## Fe4RhSn [P4/mmm]
r²SCAN results
largest atomic moment: 3.12 μB
magnetisation: 0.00 T
size of the spin polarisation at Fermi level: 0.00 %
lead of parallel spins over the best other order: -8 meV per magnetic atom

## rhombohedral Cu3FeNa4O8 [R-3m, No. 166]
r²SCANh results
largest atomic moment: 4.01 μB
magnetisation: 0.00 T
lead of parallel spins over the best other order: -1 meV per magnetic atom

## rhombohedral Br6Li2Mo [R-3, No. 148]
r²SCAN+U+rVV10 results
largest atomic moment: 1.65 μB
magnetisation: 0.10 T
lead of parallel spins over the best other order: 3 meV per magnetic atom

## tetragonal As2LaNi4 [P42/mnm, No. 136]
r²SCAN results
remark: the magnetic order is undecided
largest atomic moment: 0.14 μB
magnetisation: 0.06 T
size of the spin polarisation at Fermi level: 7 %
lead of parallel spins over the best other order: 1 meV per magnetic atom

## monoclinic Li2O3Ru [C2/m, No. 12]
r²SCAN results
remark: the magnetic order is undecided
largest atomic moment: 1.19 μB
magnetisation: 0.44 T
size of the spin polarisation at Fermi level: 100 %
lead of parallel spins over the best other order: 1 meV per magnetic atom

## trigonal NdO6Pa2 [P-3m1, No. 164]
HSE results
remark: 4f moments left out; the magnetic order is undecided
largest atomic moment: 0.71 μB
magnetisation: 0.09 T

## monoclinic LiMn2O10P3 [P21/m, No. 11]
r²SCAN+U results
largest atomic moment: 4.25 μB
magnetisation: 0.00 T
lead of parallel spins over the best other order: -5 meV per magnetic atom

## calcite-type FeBO3 [R-3c]
r²SCAN results
largest atomic moment: 3.94 μB
magnetisation: 0.00 T
lead of parallel spins over the best other order: -165 meV per magnetic atom
experimental value: ordered moment 4.7 μB (for Fe, 77 K), saturation magnetisation 0.0115 T (300 K)

## cubic CoNi7 [Fm-3m, No. 225]
r²SCAN results
largest atomic moment: 1.96 μB
magnetisation: 0.95 T
size of the spin polarisation at Fermi level: 72 %
lead of parallel spins over the best other order: 38 meV per magnetic atom

## K2NiF4-type CrO4Sr2
r²SCAN results
largest atomic moment: 1.59 μB
magnetisation: 0.00 T
size of the spin polarisation at Fermi level: 0.00 %
lead of parallel spins over the best other order: -16 meV per magnetic atom

## tetragonal ScSiY [I4/mmm, No. 139]
r²SCAN results
largest atomic moment: 0.22 μB
magnetisation: 0.14 T
size of the spin polarisation at Fermi level: 44 %
lead of parallel spins over the best other order: 10 meV per magnetic atom

## triclinic NiO10Te2V2 [P-1, No. 2]
r²SCAN results
largest atomic moment: 1.62 μB
magnetisation: 0.00 T
lead of parallel spins over the best other order: -5 meV per magnetic atom

## trigonal Al4Fe2O9 [P-3c1, No. 165]
r²SCAN+U results
largest atomic moment: 3.97 μB
magnetisation: 0.00 T
lead of parallel spins over the best other order: -7.5 meV per magnetic atom

## Li2NiSiO4 [Pmn21]
r²SCAN+U results
largest atomic moment: 1.66 μB
magnetisation: 0.00 T
lead of parallel spins over the best other order: -7 meV per magnetic atom

## Ti2Si2O7 [C2/m]
HSE results
largest atomic moment: 0.71 μB
magnetisation: 0.00 T
lead of parallel spins over the best other order: -6 meV per magnetic atom

## calcium ferrite-type NaO4Rh2
r²SCAN results
remark: the magnetic order is undecided
largest atomic moment: 0.27 μB
magnetisation: 0.16 T
size of the spin polarisation at Fermi level: 44 %
lead of parallel spins over the best other order: 2 meV per magnetic atom

## monoclinic MnSi2Y2 [C2/m, No. 12]
r²SCAN results
largest atomic moment: 3.47 μB
magnetisation: 0.00 T
size of the spin polarisation at Fermi level: 0.00 %
lead of parallel spins over the best other order: -146 meV per magnetic atom

## tetragonal Cl4GdLi [I41/a, No. 88]
r²SCAN results
remark: the magnetic order is undecided
largest atomic moment: 6.97 μB
magnetisation: 0.59 T
lead of parallel spins over the best other order: 0.0 meV per magnetic atom

## monoclinic Ca2O6TiW [P21/c, No. 14]
r²SCAN+U results
largest atomic moment: 0.85 μB
magnetisation: 0.00 T
lead of parallel spins over the best other order: -14 meV per magnetic atom

## cubic Bi3Np [Pm-3m, No. 221]
r²SCAN results
largest atomic moment: 4.09 μB
magnetisation: 0.00 T
size of the spin polarisation at Fermi level: 0.00 %
lead of parallel spins over the best other order: -24 meV per magnetic atom

## MnCoAl5 [P4/mmm]
r²SCAN results
remark: the magnetic order is undecided
largest atomic moment: 3.48 μB
magnetisation: 0.39 T
size of the spin polarisation at Fermi level: 6 %
lead of parallel spins over the best other order: 2 meV per magnetic atom

## trigonal Al5Co6Fe [P-3m1, No. 164]
r²SCAN results
remark: the magnetic order is undecided
largest atomic moment: 3.00 μB
magnetisation: 0.00 T
size of the spin polarisation at Fermi level: 0.00 %
lead of parallel spins over the best other order: -3 meV per magnetic atom

## tetragonal Co8Mn [I4/mmm, No. 139]
r²SCAN results
largest atomic moment: 3.47 μB
magnetisation: 2.09 T
lead of parallel spins over the best other order: 89 meV per magnetic atom

## rhombohedral C3Hf2Ti2 [R-3m, No. 166]
r²SCAN results
largest atomic moment: 0.21 μB
magnetisation: 0.00 T
size of the spin polarisation at Fermi level: 0.00 %
lead of parallel spins over the best other order: -4 meV per magnetic atom

## hexagonal AuCeIn [P-62m, No. 189]
r²SCAN results
remark: the magnetic order is undecided
largest atomic moment: 1.04 μB
magnetisation: 0.18 T
size of the spin polarisation at Fermi level: 11 %

## hexagonal CCdSc2 [P63/mmc, No. 194]
r²SCAN results
remark: the magnetic order is undecided
largest atomic moment: 0.10 μB
magnetisation: 0.11 T
size of the spin polarisation at Fermi level: 13 %

## monoclinic Gd2O15W4 [P21/c, No. 14]
r²SCAN results
remark: the magnetic order is undecided
largest atomic moment: 6.87 μB
magnetisation: 0.00 T
lead of parallel spins over the best other order: 0.0 meV per magnetic atom

## monoclinic B3FeRh6 [Cm, No. 8]
r²SCAN results
largest atomic moment: 3.08 μB
magnetisation: 0.50 T
size of the spin polarisation at Fermi level: 28 %
lead of parallel spins over the best other order: 37 meV per magnetic atom
experimental value: B3FeRh6 (alloy, P63mc): saturation moment per atom 0.36 μB (magnetisation measurement)

## tetragonal FeLaSi [P4/nmm, No. 129]
r²SCAN results
largest atomic moment: 2.42 μB
magnetisation: 0.00 T
size of the spin polarisation at Fermi level: 0.00 %
lead of parallel spins over the best other order: -166 meV per magnetic atom

## triclinic AuCrO4 [P-1, No. 2]
r²SCAN+U results
largest atomic moment: 0.90 μB
magnetisation: 0.00 T
lead of parallel spins over the best other order: -5 meV per magnetic atom

## orthorhombic Fe3Ir5 [Cmmm, No. 65]
r²SCAN results
largest atomic moment: 3.24 μB
magnetisation: 0.00 T
size of the spin polarisation at Fermi level: 0.00 %
lead of parallel spins over the best other order: -130 meV per magnetic atom

## cubic Fe2Mg [Fd-3m, No. 227]
r²SCAN results
largest atomic moment: 2.73 μB
magnetisation: 1.34 T
size of the spin polarisation at Fermi level: 59 %
lead of parallel spins over the best other order: 40 meV per magnetic atom